Computed values

crystal; symmetry; functional; remark; result; measured
calcium metatantalate; Pnma; revPBE+D3; of the electrons alone, at long wavelengths; "n 2.21; birefringence magnitude 0.210"; -
GdAs; Fm-3m; vdW-DF3-opt2; -; a 5.850 angstrom; a = 5.86 Å (NaCl structure)
mercury dichloride; Pnma; r2SCAN-L; -; mean atomic volume 28.2 Å3/atom; volume = 27.37 Å³/atom (diffraction)
cubic Laves phase GdIr2; -; B3LYP; -; a 7.659 angstrom; a = 7.55 Å (C15 Cu2Mg type)